Simulation summary

- WNi2Rh6 (space group C2/m): DFT (r2SCAN) average QTAIM charge of W 1.10 e, average QTAIM charge of Ni 0.08 e, average QTAIM charge of Rh -0.21 e
- Pt3Ga2Bi (space group Cmcm): DFT (r2SCAN) colour parameter L* 81, redness (a*) 1, yellowness (b*) 4, chroma C* 4
- U2AsN2 (space group P-3m1): DFT (r2SCAN) magnetization M 0.60 μB per atom
- CeRh3B2 (space group P6/mmm): DFT (r2SCAN) saturation magnetization 0.14 T, spin polarization at the Fermi level 7 % [lab value: saturation moment per atom 0.06667 μB (hexagonal, quoted from earlier experiments)]
- SrEu2(AsO4)2 (space group R-3m): r2SCAN+U ⟨μ_spin(Eu)⟩ including induced moments 6.99 μ_B
- TlBaMoF6 (space group P-31c): hybrid DFT (HSE06) magnitude of the largest Mo magnetic moment within atomic spheres 1.74 μ_B
- MgTaNbO6 (space group P-31c): DFT (r2SCAN) m* of holes parallel to the (001) plane 6.5 mₑ, hole effective mass along the c axis 0.83 mₑ
- Cs3Y3PuO8 (space group R-3m): DFT (r2SCAN) saturation magnetization 0.16 T